Simulation summary

[DFT (r2SCAN)] tetragonal Cs2H4Sr (I4/mmm), lattice parameters set to Cs2CaH4 values: low-frequency dielectric constant = 9.2
[DFT-PBEsol] defect chalcopyrite cadmium aluminum selenide (I-4), lattice parameters set to MgAl2Se4 values: low-frequency dielectric constant = 9.3
[DFT-PBEsol] rhombohedral ordered Ga0.5Al0.5N (R3m): low-frequency dielectric constant = 9.4
[DFT (r2SCAN)] Zn5S2Se3 (Imm2), -2.4% uniaxial strain along [010]: low-frequency dielectric constant = 9.0
[DFT-PBEsol] Sc4InAl3N8 (R3m) (remark: doubtful): low-frequency dielectric constant = 38.5
[DFT-PBEsol] cubic Cs3FO4S (P-43m): low-frequency dielectric constant = 7.2
[DFT-PBEsol] orthorhombic BiCaClO2 (Cmcm): low-frequency dielectric constant = 23.1
[DFT-PBEsol] tetragonal Ca2F2Li2SeTe (P4mm): low-frequency dielectric constant = 13.0
[DFT-PBEsol] tetragonal ordered Sc0.25Ga0.5Al0.25N (P-4m2): low-frequency dielectric constant = 11.0
[r²SCAN+D3(BJ)] Be4SO3 (Amm2), +2% biaxial strain in the (001) plane, other dimensions held: low-frequency dielectric constant = 9.5
[PBEsol+D3(BJ)-ATM] cubic HfIrMgTl (F-43m) (remark: doubtful): low-frequency dielectric constant = 34.7
[DFT-PBEsol] orthorhombic ordered Cd0.25Zn0.75Se0.25Te0.75 (Amm2), +1% (010) biaxial strain (remark: doubtful): low-frequency dielectric constant = 11.8
[DFT-PBEsol] trigonal Mg2Se5TeZn4 (P3): low-frequency dielectric constant = 9.4
[DFT-PBEsol] tetragonal cadmium gallate (P-42m), +1.2% (001) biaxial strain: low-frequency dielectric constant = 8.2
[DFT (r2SCAN)] ZnBeSe2 (I-42d): low-frequency dielectric constant = 8.7
[DFT-PBEsol] hexagonal magnesium cyanamide (P63/mmc), strained +2.25% in shear between [1-100] and [0001]: low-frequency dielectric constant = 8.5
[DFT (r2SCAN)] rhombohedral lanthanum zinc titanate (R-3): low-frequency dielectric constant = 68.8 [observed: La(Zn0.5Ti0.5)O3 (alloy, P21/c): static permittivity = 34 (ceramic, microwave frequency)]
[DFT-PBEsol] PbH2CdO2Cl2 (P3m1): low-frequency dielectric constant = 13.4
[DFT (r2SCAN)] cubic ordered NaCaAs0.25P0.75 (P-43m): low-frequency dielectric constant = 9.4
[DFT-PBEsol] Al5C3N (P63mc), -0.5% uniaxial strain along [11-20]: low-frequency dielectric constant = 15.2
[r²SCAN+D4] rhombohedral Mg2O6SrTe (R-3), under 2.5 GPa pressure: low-frequency dielectric constant = 10.9
[DFT (r2SCAN)] ecandrewsite (zinc metatitanate), ε_[0001] = +0.75%, uniaxial: low-frequency dielectric constant = 24.6 [observed: unstrained ZnTiO3 (R-3): static permittivity = 19 (microwave dielectric resonator)]
[DFT (r2SCAN)] cubic H6NaOsY (F-43m), under 8 GPa pressure: low-frequency dielectric constant = 10.0
[DFT-PBEsol] tetragonal MoO8SiY2 (I-4), biaxially strained by +2.4% in the (001) plane, cell otherwise fixed: low-frequency dielectric constant = 17.7
[DFT (r2SCAN)] orthorhombic magnesium titanate (Cmc21) (remark: doubtful: two programs disagree under PBEsol): low-frequency dielectric constant = 148.7 [observed: MgTiO3 (R-3): static permittivity = 17 (ceramic, at 1 MHz)]
[DFT (r2SCAN)] beta-NOTa: low-frequency dielectric constant = 25.2
[DFT (r2SCAN)] Li2O (Pnma), -1.2% biaxial strain in the (001) plane: low-frequency dielectric constant = 12.0 [observed: unstrained Li2O (Fm-3m): static permittivity = 6 (at 7-15 GHz, before irradiation, microwave cavity perturbation)]
[PBEsol+D3(BJ)-ATM] monoclinic K2ScTe4Y (P2/m) (remark: doubtful): low-frequency dielectric constant = 14.6
[DFT-PBEsol] Ga2TeSSe (Cc): low-frequency dielectric constant = 9.6
[DFT-PBEsol] rhombohedral BiGaInO6Sb (R3), under 2 GPa pressure: low-frequency dielectric constant = 28.3
[DFT-PBEsol] tetragonal Al3As2CuTe2 (P-4m2) (remark: doubtful): low-frequency dielectric constant = 11.8
[DFT (r2SCAN)] AlSb (F-43m), -1.5% biaxial strain in the (110) plane: low-frequency dielectric constant = 11.4 [observed: unstrained AlSb (F-43m): static permittivity = 12.04]